Within MACE-MPA-0 (machine-learned potential), TaNb2CN2 [Immm] (-1.5% biaxial strain in the (001) plane) is found to have a strain energy of 5.810 meV atom⁻¹ and an avg. in-plane stress (+ = tension) of -5.731 GPa. Within SevenNet-l3i5+D3(BJ) (machine-learned potential), rhombohedral HfZn2GeO6 [R3] is found to have a C44 of 84.63 GPa, a Poisson's ratio from the Hill-averaged bulk and shear moduli of 0.313, a longitudinal wave speed cL in a polycrystal of 6.469 km/s, a transverse acoustic velocity vT in polycrystalline form of 3.376 km/s and a Debye temperature ΘD from the average sound velocity of 510.7 K. orthorhombic VTi3Si2Ge2 [Pmmm] was studied in TPSS (remark: doubtful: it includes the strain energy of another functional's geometry), where its ΔHf equals -0.48 eV per atom. orthorhombic Ta5MoC6 (tantalum molybdenum carbide) [Cmmm] was studied in LAK, where its near-Fermi-level density of states (DOS, window half-width ≈ 0.4 eV) equals 0.345 states/eV per atom. Within SevenNet-0 (machine-learned potential), tetragonal HgAg2SiTe4 [I-42m] is found to have a bulk modulus B of 38 GPa. Within PBEsol, InGa2Al2P5 [R3m] is found to have a calculated electronic band gap of 1.14 eV. Ni2AuAg [P2/m] was studied in MACE-MPA-0 (machine-learned potential), where its bulk modulus B equals 138 GPa. Within HSE06@PBE, trigonal BiCs3SbBr9 [P3m1] (+3.38% shear, axes [11-20] and [1-100]) is found to have a calculated electronic band gap of 2.75 eV. rhombohedral YScN2 (yttrium scandium nitride) [R-3m] was studied in PET-MAD-S 1.6 (machine-learned potential), where its ΔHf equals -2.06 eV per atom. tetragonal WSi2 [I4/mmm] was studied in PBEsol, where its cell volume per atom equals 13.4 Å³ per atom. Experiment gives it a volume of 13.48 Å³/atom (diffraction). Within PBEsol, La7Ni3 [P63mc] (+4.5% shear strain between [11-20] and [0001]) is found to have a near-Fermi-level density of states (DOS, window half-width ≈ 0.4 eV) of 1.092 states/eV per atom, a strain energy of 2.412 meV atom⁻¹ and a shear stress component of 0.615 GPa. In3Al3P2As4 [Cm] was studied in PBEsol, where its cell volume per atom equals 24.5 Å³ per atom.